First-principles data

Within HSE12, delta′-niobium nitride is found to have a volume of 10.4 Å³/atom. Experimentally, it has a volume of 10.55 Å³/atom (diffraction). gupeiite (triiron silicide) (-1.6% [001] uniaxial strain) was studied in PET-OMat-S (machine-learned potential), where its volume equals 10.8 Å³/atom. As measured, unstrained Fe3Si (Fm-3m) has a volume of 11.24 Å³/atom (diffraction).